{"compound": "Pb3SSe2", "space_group": "Immm", "system": "(001) facet, film thickness 12.8 Å", "method": "DFT-r2SCAN", "ionization potential [eV]": 4.8}
{"compound": "BiSbSTe2", "system": "sheet", "method": "DFT (LDA)", "ionization potential [eV]": 5.5}
{"compound": "3R-gallium selenide", "system": "nanosheet, number of layers: 3", "method": "PBE+D3(BJ)", "ionization potential [eV]": 5.3, "experimental value": "GaSe (phase not stated): ionisation energy = 5.4 eV"}
{"compound": "chalcopyrite zinc silicon phosphide", "space_group": "I-42d", "system": "(110) facet, film thickness 13.4 Å", "method": "HSE06@PBE", "ionization potential [eV]": 6.0}
{"compound": "half-Heusler NiTiSi", "system": "(110) facet, film thickness 3.9 Å", "method": "DFT-PBEsol", "ionization potential [eV]": 4.2}
{"compound": "ordered InP0.5Sb0.5", "space_group": "R3m", "system": "(11-20) facet, film thickness 6.6 Å", "method": "DFT-PBEsol", "ionization potential [eV]": 4.9}
{"compound": "Ga2TeSe", "space_group": "R3m", "system": "sheet, 2 layers", "method": "r2SCAN+D3(BJ)", "remark": "doubtful", "ionization potential [eV]": 5.8}
{"compound": "titanium dioxide", "space_group": "Pnma", "system": "(001) facet, film thickness 4.5 Å", "method": "DFT-PBEsol", "ionization potential [eV]": 6.4, "experimental value": "TiO2 (P42/mnm): ionisation energy = 7.36 eV (single crystal, (001) face, photoelectron spectroscopy)"}
{"compound": "R-manganese dioxide", "system": "(100) facet, film thickness 18.1 Å", "method": "HSEsol", "remark": "not the ground state; doubtful: the step to a band edge, which was taken from another method's bands, may not hold here", "ionization potential [eV]": 8.6}
{"compound": "calcium nitride fluoride", "space_group": "R-3m", "system": "(11-20) facet, film thickness 7.1 Å", "method": "PBE+D3", "ionization potential [eV]": 2.9}
{"compound": "cubic cadmium fluoride", "system": "(111) facet, film thickness 12.7 Å", "method": "revPBE+D3(BJ)", "ionization potential [eV]": 8.1, "experimental value": "CdF2 (Fm-3m): ionisation energy = 11.7 eV (photoemission threshold, Ar-sputtered and annealed surface, UPS)"}
{"compound": "ordered In0.5Ga0.5Se", "space_group": "P-3m1", "system": "nanosheet, number of layers: 2", "method": "DFT (LDA)", "ionization potential [eV]": 5.6}
{"compound": "1T-PtSe2", "space_group": "P-3m1", "system": "sheet, 1 layer", "method": "rVV10", "ionization potential [eV]": 5.8}
{"compound": "GeSe2", "space_group": "Fdd2", "system": "(010) surface, 9.8 Å film", "method": "TPSS", "ionization potential [eV]": 5.7}
{"compound": "Pt3S2Se4", "space_group": "Cm", "system": "(010) facet, film thickness 3.7 Å", "method": "DFT-PBE", "ionization potential [eV]": 4.6}
{"compound": "alpha-quartz GeO2", "space_group": "P3221", "system": "(0001) surface, 7.7 Å film", "method": "HSE06@PBE", "ionization potential [eV]": 9.6}
{"compound": "SnGe2SeTe2", "space_group": "P3m1", "system": "(11-20) facet, film thickness 6.3 Å", "method": "DFT-PBE", "ionization potential [eV]": 4.8}
{"compound": "tin", "space_group": "P6_3/mmc", "system": "(0001) facet, H-capped slab of thickness 7.7 Å", "method": "DFT-PBE", "ionization potential [eV]": 4.7}
{"compound": "SnGe2Te3", "space_group": "Cm", "system": "(010) facet, film thickness 8.6 Å", "method": "TPSS", "ionization potential [eV]": 4.7}
{"compound": "Al6C3SeS2", "system": "(10-10) film, about 10 Å thick ({11-20} on the underlying hexagonal axes)", "method": "DFT-PBE", "ionization potential [eV]": 4.7}
{"compound": "Sc3Y2N5", "space_group": "I4/mmm", "system": "(110) surface, 7.1 Å film", "method": "r2SCAN+D3(BJ)-ATM", "ionization potential [eV]": 3.4}
{"compound": "ordered Ge0.5Si0.5O2", "space_group": "P2_1/c", "system": "(001) facet, film thickness 7.1 Å", "method": "RPBE", "ionization potential [eV]": 7.0}
{"compound": "hafnium oxide", "system": "nanosheet", "method": "DFT-HSE06", "ionization potential [eV]": 9.0}
{"compound": "ZnSnSe2", "space_group": "R3m", "system": "nanosheet, number of layers: 3", "method": "HSE03", "remark": "doubtful", "ionization potential [eV]": 6.7}
{"compound": "AlInAsSb", "space_group": "R3m", "system": "(11-20) facet, film thickness 8.6 Å", "method": "DFT-PBE", "ionization potential [eV]": 4.9}
{"compound": "ordered CdS0.8Se0.2", "space_group": "Imm2", "system": "(100) facet, film thickness 4.2 Å", "method": "DFT-PBEsol", "ionization potential [eV]": 5.9}
{"compound": "orthorhombic tin monosulfide", "space_group": "Pnma", "system": "(110) facet, film thickness 7.6 Å", "method": "DFT-PBE", "ionization potential [eV]": 5.2, "experimental value": "SnS (Pnma): ionisation energy = 4.71 eV (single crystal, 300 K, XPS)"}
{"compound": "InCuSSe", "space_group": "Cc", "system": "(010) facet, film thickness 4.0 Å", "method": "DFT-PBE", "ionization potential [eV]": 5.4}
{"compound": "NaReO4", "space_group": "I41/a", "system": "(001) surface, 11.5 Å film", "method": "optB88-vdW", "ionization potential [eV]": 8.4}
{"compound": "Sr2CN2Cl2", "space_group": "C2/m", "system": "(010) facet, film thickness 8.5 Å", "method": "DFT-PBEsol", "ionization potential [eV]": 4.9}
{"compound": "CuC2N2S2", "space_group": "P-1", "system": "nanosheet, 1 ML", "method": "PBE+D3(BJ)", "remark": "not the ground state", "ionization potential [eV]": 5.8}
{"compound": "cadmium selenide", "system": "thin film exposing the (10-10) face, ca. 11 Å thick, outermost selenium exchanged for tellurium", "method": "BLYP", "ionization potential [eV]": 4.8}